Computed values

compound	space group	case	theory	remark	result	measured
KGdS2	R-3m	-	DFT-r2SCAN	-	incompressibility 46 GPa	-
KNa2GdBr6 (potassium sodium gadolinium bromide)	R3	-	r²SCAN+rVV10	the magnetic order is undecided	net spin moment 0.70 μB/atom	-
Ru2Ir intermetallic	Cmcm	(001)-oriented surface	DFT-r2SCAN	-	E_vac − EF 5.27 eV	-
eulytite (bismuth orthosilicate)	-	-	DFT-r2SCAN	-	atomic volume 14.4 Å^3/atom	volume = 14.32 Å³/atom (diffraction)
Zr5BBi3	P63/mcm	(0001) surface	DFT-r2SCAN	-	surface energy 1.15 J/m^2	-
Heusler Au2HfIn	-	-	DFT-r2SCAN	-	net spin moment 0.00 μB/atom	-
Mg2Sn2As3P	C2	-	r²SCAN+rVV10	-	atomic volume 26.7 Å^3/atom	-
AgZn2InTe4 (silver zinc indium telluride)	I-42m	-	derived from HSE06, and from the study of doping limits (r²SCAN, against HSE06's band edges)	-	width of the Fermi-level window between the doping limits 0.85 eV	-